formula  space group  case  observed  theory  remark  magnetic moment per atom [μB/atom]
Co2PtCu8  C2/m  -  -  r²SCAN  -  0.4
B20 CrGe  P2_13  ε = +1.5% along [111], all other strain components zero  -  GGA-PBEsol  -  0.4
Hf5Mn4Cu  P4/mmm  ε_[110] = -2.4%, uniaxial  -  SOGGA  -  0.2
FeS2I  C2/m  +4.5% biaxial strain in the (001) plane  -  GGA-PBEsol  -  0.0
Na2RuBr6  R-3  lattice fixed to that of Ag2RuBr6  -  rev-vdW-DF2  -  0.2
CrAu2  I4/mmm  ε_[001] = +1.2%, uniaxial  -  r2SCAN+rVV10  -  0.0
SrMnO3  R-3c  -  -  LDA+U+SOC  not the ground state  0.6
Ca3Fe2O5Br2  I4/mmm  -1.5% biaxial strain in the (001) plane  -  rev-vdW-DF2  -  0.6
PbFe2ZrO6  R32  -  -  HSE06  -  1.0
Zr3Cr2Cu  Cmmm  -  -  GGA-PBEsol  -  0.4
V3Zn  Pm-3m  lattice fixed to that of V3Ag  -  WC  -  0.3
MnPt7Si2  I4/mmm  -  -  GGA-PBEsol  -  0.4
MnNiGe  P6_3/mmc  -  -  LDA  -  0.8
CuAu-type NiPt  -  [001], [100] shear strain component = +1.5%  unstrained NiPt (disordered, Fm-3m): saturation moment per atom 0.25 μB (disordered, vibrating sample magnetometer)  LDA (VWN)  -  0.4
CdNi5  P-62m  -  -  WC  -  0.4
Cu2CoGeTe4  I-42m  -  -  HSE06  not the ground state  0.4
TaMoCo4Al2  P4/mmm  -0.75% biaxial strain in the (001) plane  -  MGGAC  -  0.6
gamma′-TiCo3  -  ε_[111] = +1.6%, uniaxial  -  r²SCAN  doubtful  0.7
CrAsS4  C2/m  input structure: variant 1 in space group C2/m  -  PBEsol+SOC  -  0.5
NbCo2Ir  Fm-3m  lattice fixed to that of NbCo2Al  -  AM05+SOC  -  0.5
MnPt6Ni  P4/mmm  -  -  LDA  -  0.6
HfMnCoSn  F-43m  lattice fixed to that of TiMnCoSn  -  BEEF-vdW  -  0.0
LiLa2RuO6  P2_1/c  ε_[100] = -1%, uniaxial  -  r²SCAN  -  0.3
B20 MnSi  P2_13  under biaxial strain of -0.5% in the (110) plane  unstrained MnSi (cubic B20, P213): saturation moment per atom 0.2 μB (single crystal, SQUID magnetometry)  GGA-PBEsol  -  0.4
W5Co  Cmmm  -  -  r²SCAN  -  0.4
MoTlF6  Fm-3m  -  -  r²SCAN  -  0.1
RuNi2Pt2Pd  P4/mmm  -  -  r²SCAN  doubtful: the cells may be in different spin or electronic states, so their differences needn't come from the stated change  0.3
Sr2Fe2BiSbN  Cm  -  -  r²SCAN  -  0.0
trirutile CuTa2O6  -  -  -  PBEsol+U  -  0.1
Cr2OTeCl2  Pmmn  at 1 GPa  -  HSE12  -  1.1
MnFe4Ni3  C2  -  -  GGA-PBEsol  doubtful  0.8
Co7PdNi2  P3m1  -  -  mBEEF  -  1.4